First-principles data

crystal, space group, case, method, remark, result, measured
DyCuOSe, P4/nmm, -, DFT-PBEsol, not the ground state, lattice parameter a 3.837 Å; cell parameter along the c axis 8.588 Å; crystal density 8.434 g/cm^3; nearest-neighbor distance averaged over all atoms 2.349 Å; minimum nearest-neighbour distance 2.226 Å, a = 3.896 Å
SrNbNO2, #99, -, DFT-r2SCAN, -, lattice parameter a 3.934 Å; cell parameter along the c axis 4.538 Å, -
scheelite-type YVO4, #88, "Cd dopant on an Y site, 1 of 4 replaced", DFT-r2SCAN, -, lattice parameter a 5.029 Å; cell parameter along the c axis 11.24 Å; avg. dopant–NN distance (8 neighbors) 2.406 Å; atomic volume change ΔΩ/Ω0 0.324 %, -
BaSrCu, P1, -, DFT-PBEsol, -, lattice parameter a 4.320 Å; length of lattice vector b 7.438 Å; cell parameter along the c axis 8.033 Å, -
Ti5TaRu6, #71, -, DFT-r2SCAN, -, lattice parameter a 4.361 Å; length of lattice vector b 6.163 Å; cell parameter along the c axis 13.07 Å; crystal density 9.706 g/cm^3; nearest-neighbor distance averaged over all atoms 2.655 Å; minimum nearest-neighbour distance 2.646 Å, -
Mo3Ru, Pm-3n, "Ag substituting for Ru, 1 in 8", DFT-r2SCAN, -, lattice parameter a 4.966 Å; avg. dopant–NN distance (12 neighbors) 2.816 Å; atomic volume change ΔΩ/Ω0 0.489 %, -
SnSi3Ge4, Fmm2, -, DFT-r2SCAN, -, lattice parameter a 8.051 Å; length of lattice vector b 16.07 Å; cell parameter along the c axis 11.34 Å, -
Hf4Cr2CN5, #164, -, DFT-r2SCAN, -, lattice parameter a 3.164 Å; cell parameter along the c axis 15.16 Å, -
Mn2Ge, #139, -, DFT-PBEsol, -, lattice parameter a 3.516 Å; cell parameter along the c axis 12.29 Å, -
C15 LaRh2, Fd-3m, "Fe substituting for Rh, 1 in 16", DFT-r2SCAN, -, lattice parameter a 7.654 Å; avg. dopant–NN distance (6 neighbors) 2.596 Å; atomic volume change ΔΩ/Ω0 0.024 %, -
Rh7In3, #2, -, DFT-r2SCAN, -, lattice parameter a 4.051 Å; length of lattice vector b 5.545 Å; cell parameter along the c axis 7.388 Å, -
TaNbCo5Ni, P4/mmm, "Fe substituting for Co (next to 8 Co and 4 Nb), 1 in 20", DFT-r2SCAN, -, lattice parameter a 3.641 Å; cell parameter along the c axis 7.182 Å; avg. dopant–NN distance (12 neighbors) 2.584 Å, -
Hg3PI3, #6, "Zn dopant on a Hg site (2-fold site), 1 of 12 replaced", DFT-r2SCAN, -, lattice parameter a 7.425 Å; length of lattice vector b 4.520 Å; cell parameter along the c axis 7.569 Å; average distance from the impurity site to its closest neighbour 2.358 Å; atomic volume change ΔΩ/Ω0 -0.682 %, -
Y5GeTe4, #87, -, DFT-r2SCAN, -, lattice parameter a 9.708 Å; cell parameter along the c axis 6.094 Å; crystal density 5.941 g/cm^3; nearest-neighbor distance averaged over all atoms 2.940 Å; minimum nearest-neighbour distance 2.820 Å, -
ordered Mg0.4Zn0.6S, #44, "F dopant on a S site (next to 3 Mg and 1 Zn), 1 of 15 replaced", DFT-r2SCAN, -, lattice parameter a 3.842 Å; length of lattice vector b 19.53 Å; cell parameter along the c axis 5.439 Å; avg. dopant–NN distance (4 neighbors) 2.324 Å; atomic volume change ΔΩ/Ω0 -1.761 %, -
SrCo2Ga2, -, "(100) slab, ~10 Å thick", DFT-PBEsol, -, lattice parameter a 4.164 Å; length of lattice vector b 9.723 Å; nearest-neighbor distance averaged over all atoms 2.448 Å; vertical height h between the lowest and highest atoms 9.189 Å, -
Mg2LaPd, #63, -, DFT-r2SCAN, -, lattice parameter a 4.364 Å; length of lattice vector b 10.47 Å; cell parameter along the c axis 8.326 Å; crystal density 5.132 g/cm^3; nearest-neighbor distance averaged over all atoms 2.845 Å; average bond length from Pd to its 9 closest atoms 2.912 Å, -
ordered WS1.5Se0.5, #1, "P dopant on a S site (site 2 of 3), 1 of 18 replaced", r2SCAN+D3(BJ), -, lattice parameter a 5.564 Å; length of lattice vector b 6.422 Å; cell parameter along the c axis 6.472 Å; avg. dopant–NN distance (3 neighbors) 2.422 Å; atomic volume change ΔΩ/Ω0 -0.865 %, -
Ni13Au3, #38, -, DFT-PBEsol, -, lattice parameter a 7.108 Å; length of lattice vector b 7.212 Å; cell parameter along the c axis 7.307 Å, -
C14 TaV2, -, -, DFT-r2SCAN, -, lattice parameter a 5.068 Å; cell parameter along the c axis 8.043 Å; crystal density 10.50 g/cm^3; nearest-neighbor distance averaged over all atoms 2.624 Å; minimum nearest-neighbour distance 2.487 Å, -
La3Ir2, R-3, "Hf substituting for La (14-fold site), 1 in 18", DFT-r2SCAN, -, lattice parameter a 8.927 Å; cell parameter along the c axis 17.29 Å; avg. dopant–NN distance (14 neighbors) 3.208 Å; atomic volume change ΔΩ/Ω0 -0.976 %, -
ordered In0.875Ga0.125P0.5As0.5, #160, -, DFT-r2SCAN, -, lattice parameter a 4.209 Å; cell parameter along the c axis 82.58 Å, -
Rb2SnSb2, #72, -, DFT-r2SCAN, -, lattice parameter a 7.812 Å; length of lattice vector b 14.98 Å; cell parameter along the c axis 7.497 Å, -
YCo2In, Pmma, "Ag substituting for In, 1 in 8", DFT-r2SCAN, -, lattice parameter a 4.964 Å; length of lattice vector b 3.998 Å; cell parameter along the c axis 7.272 Å; avg. dopant–NN distance (4 neighbors) 2.867 Å; atomic volume change ΔΩ/Ω0 -0.583 %, -
MnAl, #221, "Ir dopant on a Mn site, 1 of 16 replaced", DFT-PBEsol, -, lattice parameter a 2.920 Å; avg. dopant–NN distance (8 neighbors) 2.531 Å; atomic volume change ΔΩ/Ω0 0.659 %, -
CrF5, #15, -, r2SCAN+rVV10, -, lattice parameter a 9.215 Å; length of lattice vector b 4.769 Å; cell parameter along the c axis 6.982 Å, -
ordered Cd0.5Hg0.5S0.25Se0.75, #6, -, DFT-r2SCAN, -, lattice parameter a 7.034 Å; length of lattice vector b 4.309 Å; cell parameter along the c axis 7.468 Å, -
Mg4In3, #176, "Pb dopant on a Mg site (next to 9 In and 3 Mg), 1 of 16 replaced", DFT-r2SCAN, -, lattice parameter a 8.431 Å; cell parameter along the c axis 5.329 Å; avg. dopant–NN distance (12 neighbors) 3.309 Å; atomic volume change ΔΩ/Ω0 1.979 %, -
CsCd4P3, #123, "Te dopant on a P site (4-fold site), 1 of 12 replaced", DFT-r2SCAN, -, lattice parameter a 4.519 Å; cell parameter along the c axis 10.60 Å; avg. dopant–NN distance (4 neighbors) 2.945 Å; atomic volume change ΔΩ/Ω0 2.575 %, -
CaMnRuGe2, #119, "Zr dopant on a Ca site, 1 of 5 replaced", DFT-r2SCAN, -, lattice parameter a 4.015 Å; cell parameter along the c axis 10.85 Å; avg. dopant–NN distance (16 neighbors) 3.228 Å; atomic volume change ΔΩ/Ω0 -2.374 %, -
Ga6AlAsSb6, #44, -, DFT-r2SCAN, -, lattice parameter a 4.297 Å; length of lattice vector b 30.03 Å; cell parameter along the c axis 6.064 Å, -
Cd6STe5, P3m1, -, DFT-r2SCAN, -, lattice parameter a 4.558 Å; cell parameter along the c axis 22.36 Å, -